Crystal & Symmetry & Case & Functional & Remark & Result & observed \\
\hline
Nb-Pd-Zn compound NbPd₅Zn & P4/mmm & - & PBEsol & - & mean density of states in a window of roughly ±0.4 eV centred on E_F 0.284 states/eV per atom & - \\
BaCa4Mg & P4/mmm & - & HSE06 & - & mean density of states in a window of roughly ±0.4 eV centred on E_F 0.902 states/eV per atom & - \\
Ga7Al3 & P-1 & neutral Ga vacancy (site 1 of 4), 30-atom cell & LDA & - & mean density of states in a window of roughly ±0.4 eV centred on E_F 0.398 states/eV per atom & - \\
Sr3CaZn2 & P4/mmm & - & HSE06 & - & mean density of states in a window of roughly ±0.2 eV centred on E_F 0.716 states/eV per atom & - \\
AgCu19 & P-1 & - & BLYP & - & mean density of states in a window of roughly ±0.4 eV centred on E_F 0.276 states/eV per atom & - \\
Sc7NiI12 & R-3 & neutral I-on-Sc antisite (6-fold site), 40-atom cell & r2SCAN & - & total magnetization of the cell 2 Bohr magnetons; largest on-site spin moment 0.111 Bohr magnetons & - \\
Sc2InGa4AlAs8 & Pm & - & r2SCAN & - & reciprocal of the direction-averaged inverse hole effective mass 0.263 m0; mixing enthalpy with respect to Pm In₃Ga₄AlAs₈ and Pm Sc₃Ga₄AlAs₈ 6.747 meV atom⁻¹ & - \\
titanium vanadium tin oxide (TiV₂SnO) & Cmcm & - & LDA & doubtful: it includes the strain energy of another functional's geometry & formation enthalpy -1.08 eV atom⁻¹ & - \\
Nb2Fe3Co & R-3m & Ni substituting for Fe, 1 in 12 & PBEsol & - & mean density of states in a window of roughly ±0.4 eV centred on E_F 1.314 states/eV per atom; DOS spin polarization near E_F -1.23 %; largest on-site spin moment 1.171 Bohr magnetons & - \\
Zn₃Sb₂O₆ & P2₁/c & - & PBEsol & - & θ_D from elastic constants 243.1 K & - \\
barium zirconium tin oxide (Ba₂ZrSnO₆) & Fm3̄m & selenium atom occupying an oxygen lattice site (SeO), 1/24 substitution & evGW@r²SCAN & - & computed largest E_g near the Fermi energy 5.497 eV; computed electronic gap between occupied and empty levels 5.497 eV & undoped BaZr0.5Sn0.5O3 (alloy, Pm-3m): band gap = 4.2 eV (UV-vis diffuse reflectance at room temperature) \\
FrNa₂Li₂CuP₂ & C2/m & - & BEEF-vdW & - & conduction-band effective mass 0.27 m0 & - \\
tetragonal SrHfO₃ & I4/mcm & vanadium atom occupying a strontium lattice site, 1/8 substitution & HSE06 & doubtful: the cell's symmetry or starting geometry may have kept it from a lower structure & computed electronic gap between occupied and empty levels 3.507 eV & - \\
Al₃As₂Sb & P1 & neutral vacancy on the arsenic sublattice (VAs) (site 1 of 4), 24-atom simulation cell, with respect to the elemental phases & LDA & doubtful: it includes the strain energy of another functional's geometry & energy of formation 3.74 eV & - \\
cesium potassium rhodium fluoride (Cs₂KRhF₆) & Fm3̄m & neutral vacancy on the cesium sublattice (VCs), 40-atom supercell & HSE06 & - & total magnetization of the cell 1 Bohr magnetons & - \\
ordered Cd₀.₆Zn₀.₄Te₀.₈Se₀.₂ & Cm & - & HSE06 & - & computed bandgap 1.54 eV & - \\
Ba-Mg-Ga compound BaMgGa₃ & I4̄m2 & - & HSE06 & - & computed bandgap 0.00 eV & - \\
Mg-Ta-Ir compound Mg₂Ta₂Ir₃ & R3̄m & neutral tantalum antisite on the magnesium site (TaMg), 28-atom supercell & r²SCAN+SOC & - & mean density of states in a window of roughly ±0.4 eV centred on E_F 0.350 states/eV per atom & - \\
YScCS & P6₃mc & silicon atom occupying a carbon lattice site (SiC), 1/8 substitution & r2SCAN & - & substitutional energy 1.52 eV & - \\
CsVS₂O₈ & P3̄ & neutral hydrogen at an interstitial site (Hᵢ), 36-atom supercell & r2SCAN & - & total magnetization of the cell 7 Bohr magnetons; largest on-site spin moment 1.950 Bohr magnetons & - \\
Ir-Cu compound Ir₂Cu₃ & R3̄m & (101̄1) surface, film 4.6 angstroms in thickness & LDA & - & computed bandgap 0.00 eV & - \\
Mn-Co-Zn-In compound Mn₄Co₈ZnIn₃ & Pm3̄m & - & PBEsol & - & mixing enthalpy with respect to Fm3̄m MnCo₂Zn and Fm3̄m MnCo₂In 6.675 meV atom⁻¹; Hill shear modulus 76.74 GPa; Hill-averaged Young's modulus 202.5 GPa; max. Γ phonon freq. (computed cell) 281.5 cm-1; ν_H 0.320; isotropic aggregate V_P 5.583 km/s & - \\
Sc-Cu-Ga compound ScCu₅Ga₇ & Cm & aluminum atom occupying a gallium lattice site (AlGa) (next to 4 Cu, 9 Ga and 1 Sc), 1/14 substitution & r2SCAN & - & substitutional energy -0.10 eV & - \\
Ti4WCo3 & P4/mmm & Hf substituting for Ti (next to 4 Co, 6 Ti and 4 W), 1 in 16 & r²SCAN+SOC & doubtful: it includes the strain energy of another functional's geometry & substitutional energy 0.41 eV & - \\
Ta3Ti3In2 & I4mm & - & PET-OMAD-S (machine-learned potential) & - & volume per atom 18.0 Å3/atom & - \\
indium yttrium aluminum nitride (InYAl₂N₄) & P3m1 & with +3% equibiaxial strain parallel to (0001) in the ordered crystal's frame & HSE06 & - & computed largest E_g near the Fermi energy 2.406 eV; computed electronic gap between occupied and empty levels 2.406 eV & - \\
Cs₂SbOF₅ & I4mm & neutral vacancy on the fluorine sublattice (VF) (3-fold site), 36-atom supercell & LDA & - & total magnetization of the cell 1 Bohr magnetons; largest on-site spin moment 0.449 Bohr magnetons & - \\
zirconium indium nitride (Zr₃InN) & Cmcm & carbon atom occupying a nitrogen lattice site (CN), 1/6 substitution & MACE-MPA-0 (machine-learned potential) & - & substitutional energy 1.64 eV & - \\
Co-Ag-Cu compound Co₂AgCu & I4/mmm & neutral vacancy on the silver sublattice (VAg), 36-atom supercell & r2SCAN & - & mean density of states in a window of roughly ±0.4 eV centred on E_F 0.598 states/eV per atom; DOS spin polarization near E_F -54.72 %; total magnetization of the cell 34.03 Bohr magnetons; largest on-site spin moment 2.042 Bohr magnetons & - \\
Rh-Al compound RhAl₂ & P6̄2m & palladium atom occupying a rhodium lattice site (PdRh) (site 1 of 2), 11.1% Pd substitution & PBEsol & - & mean density of states in a window of roughly ±0.4 eV centred on E_F 0.294 states/eV per atom & - \\
Cr-Au compound CrAu₃ & I4/mmm & neutral interstitial chromium (Crᵢ), chromium-rich, 32 atoms/cell & PET-OMat-S (machine-learned potential) & - & energy of formation 3.10 eV & - \\
BaGe6 & P21/m & - & rev-vdW-DF2 & - & mean density of states in a window of roughly ±0.4 eV centred on E_F 0.336 states/eV per atom & - \\